MACE-MPA-0 (machine-learned potential) run on BaRuAs (P4/nmm) finished: elastic constant C44 = 0.71 GPa, Poisson's ratio (Hill average) = 0.309
GGA-PBEsol run on Ag₃TiF₇ (silver titanium fluoride) (R3m), uniaxially strained by +2% along [112̄0], zero transverse strain finished: lowest optical phonon at the zone centre (negative if imaginary) = 36.35 cm⁻¹, mean electronic relative permittivity = 3.911, long-wavelength refractive index (mean over directions) = 1.978
MACE-MPA-0 (machine-learned potential) run on Au-Cu-Zn compound AuCuZn (P3m1) finished: formation energy = -0.11 eV per atom
r2SCAN+D3(BJ) run on AsAt₃ (R3̄) finished: formation energy = -0.38 eV per atom
LDA run on Hf₂PdSi₂ (hafnium palladium silicide) (Immm), pressurized to 1.5 GPa finished: volume = 15.8 Å³ per atom
r²SCAN run on Mg₂CdZnO₄ (magnesium cadmium zinc oxide) (Cm) finished: electron effective mass = 0.28 electron masses
GGA-PBEsol run on Y₂LuAlS₆ (yttrium lutetium aluminum sulfide) (R3) finished: electron effective mass = 1.07 electron masses
GGA-PBEsol run on post-perovskite magnesium metagermanate, -2% (010) biaxial strain (remark: without LO-TO splitting) finished: highest zone-center phonon = 766 cm⁻¹; vs expt.: unstrained MgGeO3 (R-3): highest zone-centre phonon = 719 cm⁻¹ (powder, 293 K, Raman spectroscopy)